{"compound": "BaNdMn2O6", "space_group": "P4/mmm", "method": "LDA+U+SOC", "calculated bandgap energy [eV]": 0.00}
{"compound": "BaMg2P2", "space_group": "I4/mmm", "method": "B3PW91", "calculated bandgap energy [eV]": 1.75}
{"compound": "SrSbAsO6", "space_group": "P312", "method": "DD-RSH-CAM", "calculated bandgap energy [eV]": 6.90}
{"compound": "FeCo4Pd", "space_group": "P3m1", "method": "SCAN+rVV10", "calculated bandgap energy [eV]": 0.00}
{"compound": "Ag2CuNTe4", "space_group": "P-42c", "method": "HSEsol", "calculated bandgap energy [eV]": 0.00}
{"compound": "Pt10CuNi", "space_group": "P2/m", "method": "optB86b-vdW", "calculated bandgap energy [eV]": 0.00}
{"compound": "InGaMgO4", "space_group": "R3m", "system": "-1.6% (0001) biaxial strain", "method": "LDA", "calculated bandgap energy [eV]": 2.34}
{"compound": "Al7PBi2Sb4", "space_group": "R3m", "method": "r2SCANh", "calculated bandgap energy [eV]": 0.58}
{"compound": "NbNi2Si2", "space_group": "I4/mmm", "method": "PBEsol+DMFT", "calculated bandgap energy [eV]": 0.00}
{"compound": "Sc4RuCu2Zn", "space_group": "R-3m", "method": "HSEsol", "calculated bandgap energy [eV]": 0.00}
{"compound": "PdAg2O", "space_group": "Cmcm", "method": "r2SCAN", "calculated bandgap energy [eV]": 0.00}
{"compound": "GdNdO2", "space_group": "R-3m", "method": "PBEsol+SOC", "calculated bandgap energy [eV]": 0.00}
{"compound": "C7H9NO2S", "space_group": "P1", "method": "HSE06+D3(BJ)", "calculated bandgap energy [eV]": 5.12}
{"compound": "Cu2ZnSiTe3S", "space_group": "Pc", "method": "HSE06", "calculated bandgap energy [eV]": 1.27}
{"compound": "Ba2Au2Zn", "space_group": "C2/m", "method": "HSE03", "calculated bandgap energy [eV]": 0.00}
{"compound": "Pt2NiGe3", "space_group": "R3m", "method": "HSE06", "calculated bandgap energy [eV]": 0.00}
{"compound": "In5GaAlP7", "space_group": "R3m", "system": "+2.4% (0001) biaxial strain", "method": "vdW-DF-C09", "remark": "doubtful: the k-points may have missed a band edge, or a crossing of bands", "calculated bandgap energy [eV]": 0.53}
{"compound": "InGa4As3P2", "space_group": "R3m", "method": "HSE06", "calculated bandgap energy [eV]": 1.04}
{"compound": "Zr6GeSb2", "space_group": "P-6", "method": "AM05", "calculated bandgap energy [eV]": 0.00}
{"compound": "CuMoO4", "space_group": "Cmcm", "system": "+2.4% uniaxial strain along [100]", "method": "evGW0@r2SCAN", "calculated bandgap energy [eV]": 4.04}
{"compound": "CsTlCl3", "space_group": "Pm-3m", "method": "optB86b-vdW", "calculated bandgap energy [eV]": 0.00, "experiment": "CsTlCl3 (perovskite): optical gap = 2.5 eV (approximate value)"}
{"compound": "LiAgIn2Se4", "space_group": "I-4", "system": "+2% (100) biaxial strain", "method": "AM05", "calculated bandgap energy [eV]": 0.87}
{"compound": "CaLaLiSSe2", "space_group": "Cmcm", "method": "GAM", "calculated bandgap energy [eV]": 1.80}
{"compound": "C18H8N4O2", "space_group": "C2/m", "system": "at 1 GPa", "method": "HSE06+D3", "calculated bandgap energy [eV]": 2.76}
{"compound": "SrAu2GeO4", "space_group": "I222", "system": "-2% uniaxial strain along [010]", "method": "PBEsol", "remark": "doubtful: the gap is so narrow that the bands may be crossed or inverted", "calculated bandgap energy [eV]": 0.12}
{"compound": "HfZrTi2As2", "space_group": "Cmcm", "method": "PBEsol", "calculated bandgap energy [eV]": 0.00}
{"compound": "Ba3La6CoRu2", "space_group": "P-31m", "method": "HSE06", "calculated bandgap energy [eV]": 0.00}
{"compound": "Li2MnGeSe4", "space_group": "I-42m", "method": "HSE06", "calculated bandgap energy [eV]": 2.28}
{"compound": "Ba7Ga3O2", "space_group": "Cmmm", "method": "HSE06", "calculated bandgap energy [eV]": 0.00}
{"compound": "MgLa2SnO6", "space_group": "R-3", "method": "WC", "calculated bandgap energy [eV]": 3.92}
{"compound": "AlPt", "space_group": "P4/mmm", "method": "PBEsol+SOC", "calculated bandgap energy [eV]": 0.00, "experiment": "AlPt (P213): band gap = 0 eV (a metal, no gap)"}
{"compound": "VWS3Se", "space_group": "P3m1", "method": "sX-LDA", "calculated bandgap energy [eV]": 0.00}